Calculated properties

Cd2Hg3S2Te3(11-20) surface (R3m), 6.6 Å thick film / HISS / computed minimum direct band gap 1.967 eV
CaHgBr2(11-20) surface (R-3m), 14.5 Å thick film / MS-PBEl / computed minimum direct band gap 2.401 eV
rubidium trichlorostannate (RbSnCl3) (Amm2) / hybrid DFT (HSE06) / computed minimum direct band gap 1.223 eV / hole effective mass (harmonic mean over directions) 0.108 m_e
Ca2AgAuAs2 (P-6m2), (11-20) surface, 8.8 Å film / DFT (PBEsol) / computed minimum direct band gap 0.368 eV
In2GaP2As (Cm), (010) surface, 4.1 Å film / DFT (r2SCAN) / computed minimum direct band gap 2.105 eV
InGa4PAs4 (R3m), (11-20) surface, 4.0 Å film / hybrid DFT (HSE06) / computed minimum direct band gap 2.474 eV
Rb2HOCl (P21/m) / HSE12s / computed minimum direct band gap 5.417 eV
BaTiO3 (C2/m) / HISS / computed minimum direct band gap 6.240 eV; vs experiment: BaTiO3 (tetragonal, P4mm): smallest direct gap = 3.05 eV (single crystal, 298 K, from k^2 extrapolation, optical absorption edge)
Cs2AuBr7(100) surface (I4/mmm), 8.0 Å thick film / hybrid DFT (HSE06) / computed minimum direct band gap 2.376 eV
PtGeTe(010) surface (Pca21), 12.6 Å thick film / hybrid DFT (HSE06) / computed minimum direct band gap 0.710 eV
RbMnO4 (Pnma), (001) surface, 11.4 Å film / r2SCAN+SOC / computed minimum direct band gap 2.450 eV
HfZrSSe3 (Cm), sheet, 1 layer / HSE06+D3 / computed minimum direct band gap 1.380 eV
SrReO3 (C2/m) / HSEsol+SOC / computed minimum direct band gap 1.740 eV / hole effective mass (harmonic mean over directions) 2.327 m_e
GeTiSe3 (R-3), sheet, 2 layers / DFT (LDA) / computed minimum direct band gap 0.399 eV
RbMgBi (P4/nmm) / revTPSS / computed minimum direct band gap 0.557 eV
β-sodium azide / DFT (LDA) / computed minimum direct band gap 4.484 eV
scheelite-type LiBiF4(001) surface, 11.2 Å thick film / optPBE-vdW / computed minimum direct band gap 4.601 eV
bismuth orthoniobate (BiNbO4) (C2/c), (010) face, 16.8 Å thick film / DFT (r2SCAN) / computed minimum direct band gap 3.029 eV; vs experiment: BiNbO4 (P-1): optical gap = 3.36 eV (at an unstated temperature, by diffuse reflectance, on a polycrystal)
BaBe2N2 (I4/mcm) / hybrid DFT (HSE06) / computed minimum direct band gap 2.400 eV
CsCdAs(100) surface (P4/nmm), 13.8 Å thick film / HISS / computed minimum direct band gap 1.117 eV
LaTaN2O(010) surface (P21/m), 5.8 Å thick film / r2SCAN+D3(BJ)-ATM / computed minimum direct band gap 2.747 eV; vs experiment: bulk LaTaN2O (alloy, Imma): band gap = 2.0 eV (optical measurement)
Sc2In2GaN5 (C2/m) / hybrid DFT (HSE06) / computed minimum direct band gap 2.712 eV
Ra2PbTeO6 (Fm-3m), (110) surface, 12.3 Å film / HISS / computed minimum direct band gap 3.453 eV
Cs2TeCl4Br2(100) surface (I4/mmm), 11.3 Å thick film / HSEsol / computed minimum direct band gap 3.317 eV